First-principles data

AMSET without the carriers' screening of phonons (r2SCAN's bands fitted to HSE06's, with spin-orbit coupling) gives CsGeSb₃Sn₂ in Pnma (temperature: 900, bands: hse06, carriers: electrons, doping: 19) a relative contribution of polar optical phonons to electron scattering in the pure crystal at 900 K of 79 %, an intrinsic electron–polar-phonon scattering rate at 900 K of 85.4 per ps and a thermoelectric power from AMSET for 10¹⁹ electrons/cm³ at 900 K of -362 μV K⁻¹.
In experiments on AlGaO3 (alloy, R-3c), the band gap is 6.45 eV (film, XPS energy-loss onset). HSE06 predicts that AlGaO₃ in P6₃/mmc has a calculated direct band gap of 5.10 eV, a calculated SOC-corrected band gap of 5.10 eV, a density of 5.07 g/cm3 and an energy relative to competing phases of 52 meV per atom.
r2SCAN+DMFT at 600 K with no U on the anions and a fixed double counting, paramagnetic, from the conductivity under 0.5 eV gives Mn2NTe in P4/nmm (double counting: fixed, bands: r2scan, kelvin: 600, wavelength: 5000) a DMFT plasma energy from the partial conductivity sum rule with a cutoff of 0.5 eV of 2.49 eV.
r2SCAN gives CaAl2S3 in C2/m a calculated VBM–CBM gap of 2.30 eV.